Simulation summary

GGA-PBE gives Ba2ZrSnO6 in P4/mmm a volume of 14.8 Å3/atom.
PET-OMat-S (machine-learned potential) predicts that CrB-type HfAl in Cmcm has a volume of 19.0 Å3/atom.
rev-vdW-DF2 gives hexagonal GeSb4Te7 in P-3m1 a volume of 31.6 Å3/atom.
GGA-PBE gives GdCo4B4 in P42/nmc (+2.4% uniaxial strain along [110]) a volume of 9.9 Å3/atom.
MACE-MPA-0 (machine-learned potential) gives CoPd in Cmmm (-2% uniaxial strain along [001]) a volume of 13.3 Å3/atom.
SevenNet-l3i5 (machine-learned potential) gives NiRh2O4 in Fd-3m (remark: not the ground state) a volume of 11.4 Å3/atom.
r2SCAN+D3(BJ) gives TaPI in P-6m2 a volume of 23.2 Å3/atom.
PET-OMat-S (machine-learned potential) predicts that TaWMo2N4 in P3m1 (-1% uniaxial strain along [0001]) has a volume of 10.3 Å3/atom.
GGA-PBE gives AlPO4 in I-4 a volume of 16.0 Å3/atom. Experimentally, AlPO4 (I-4) has a volume of 12.94 Å³/atom (diffraction).
SevenNet-l3i5 (machine-learned potential) predicts that ordered Ta1.5Nb0.5O5 in Amm2 ((001) plane strained biaxially by -0.8%) has a volume of 17.7 Å3/atom.
MACE-MPA-0 (machine-learned potential) predicts that Rh2Cu in I4/mcm ((100) plane strained biaxially by +1.5%) has a volume of 13.7 Å3/atom.
LDA gives GaAsP2Te6 in R3 a volume of 27.6 Å3/atom.
PBE+D3(BJ) predicts that TaWSe4 in C2/m ((100) plane strained biaxially by +3%) has a volume of 21.6 Å3/atom.
vdW-DF-C09 predicts that ScSb3SeTe5 in Pm has a volume of 30.9 Å3/atom.
GGA-PBE gives ordered Hf0.5Ti0.5O2 in F-43m a volume of 27.4 Å3/atom.
GGA-PBE predicts that ordered Hg0.5Zn0.5Se in P3m1 (ε_[0001] = +2%, uniaxial) has a volume of 27.7 Å3/atom.